According to GGA-PBEsol, Ag5Co2S4Br in Imm2 has a near-Fermi-level density of states (DOS, window half-width ≈ 0.4 eV) of 0.535 states/eV per atom and a highest spin moment of any atom of 1.382 μ_B.

At the PET-OMAD-S (machine-learned potential) level, Ti2ZrSiGe5 in C2 shows a Hill-averaged shear modulus GH of 76.15 GPa, a VRH Young's modulus of 187.8 GPa, a νH of 0.233, a polycrystalline longitudinal elastic wave velocity vl of 5.730 km s⁻¹, an aggregate shear-wave velocity VS of 3.379 km s⁻¹ and an elastic Debye temperature θD of 442.4 K.

At the GGA-PBEsol level, TiMoNiGa5 in Pmm2 shows a near-Fermi-level density of states (DOS, window half-width ≈ 0.2 eV) of 0.642 states/eV per atom.

According to r²SCAN, Ni4InSn2Sb in Pmm2 has an average volume per atom of 16.2 A^3/atom.

At the GGA-PBEsol level, Bi2Ge2O7 in C2/m shows a conduction-band effective mass of 0.52 m_0.

At the SCAN+rVV10 level, V2RhPt in P4/mmm shows a near-Fermi-level density of states (DOS, window half-width ≈ 0.2 eV) of 0.846 states/eV per atom and an average Fermi velocity of 4.168 10⁵ m/s.

At the r²SCAN level, Ba2CoAuN2 in Pmmm (cell parameters taken from Ba2CoCuN2) shows an average nearest-neighbor distance of 2.164 angstrom and a ⟨d⟩ from the Au site to its 2 NNs of 1.899 angstrom.

According to MS-B86bl, orthorhombic ZnSiN2 has a conduction-band effective mass of 0.33 m_0.

At the PBEsol0 level, Ba5B3O9F in Cm shows a calculated lowest direct band-gap energy E_dir of 5.923 eV. Measurements on Ba5B3O9F (orthorhombic, Sr5(BO3)3F type, Pnma) find an optical gap of 5.3 eV (single crystal, 300 K, optical absorption).

At the r²SCAN level, Nb5W2 in R-3m shows an average volume per atom of 17.3 A^3/atom.

According to LDA, Hf4MoN3 in P6_3/mmc (remark: doubtful: it includes the strain energy of another functional's geometry) has a formation energy from the elements of -1.55 eV per atom.

At the CAM-B3LYP level, Cd2Be4Se3Te3 in P3m1 ((0001) plane strained biaxially by +2.4%, remaining dimensions unchanged) shows a calculated energy band gap of 4.01 eV.

At the r²SCAN level, Hf2SnO in Cc shows a ⟨d⟩ from the Sn site to its 2 NNs of 3.081 angstrom.

According to r²SCAN, Ba3Ta2O3S4 in P6_3 has a density ρ of 5.636 g cm⁻³, an average nearest-neighbor distance of 2.322 angstrom, a cell length a of 10.58 angstrom, a lattice parameter c of 5.779 angstrom and a mean radius of the first coordination shell around the tantalum site of 2.321 angstrom.

At the B1WC level, GaAl4N2P3 in R3m shows a calculated lowest direct band-gap energy E_dir of 0.513 eV.

At the GW (G₀W₀@r2SCAN) level, InAlO3 in R3c shows a calculated energy band gap of 4.53 eV.

At the HSE level, Li2CrBr4 in C2/m (under biaxial strain of -0.8% in the (010) plane) shows a magnetic moment of 0.00 μ_B/atom.

According to LDA, CSe2 in P42/mnm (at 1 GPa) has a calculated lowest direct band-gap energy E_dir of 1.960 eV.

At the GW (G₀W₀@r2SCAN) level, SrCaSnO4 in Cmcm shows a calculated energy band gap of 4.93 eV.

According to MACE-MPA-0 (machine-learned potential), Pb3ZnHg2Te6 in Cmmm has a lowest zone-center optical phonon frequency (negative if imaginary) of -97.68 cm⁻¹.

According to GGA-PBEsol, Hf2AuAs4 in P-4m2 has a near-Fermi-level density of states (DOS, window half-width ≈ 0.2 eV) of 0.218 states/eV per atom.

According to PBEsol+DMFT, HfZrMoS6 in P-31c has a long-time d-shell moment in the paramagnet (maximum over sites) of 1.440 μ_B and a largest instantaneous d-shell magnetic moment of 2.180 μ_B.

According to GGA-PBEsol, MgHg4S2Se3 in R3m (under biaxial strain of -1.5% in the (0001) plane) has an average volume per atom of 26.5 A^3/atom.

According to SCAN, Au3Ge in Pmmn has a reflectance at 589 nm of 67.09 %, an Im(ñ) at 589 nm of 4.463, a n at 193 nm of 1.359 and an Im(ñ) at 193 nm of 1.877.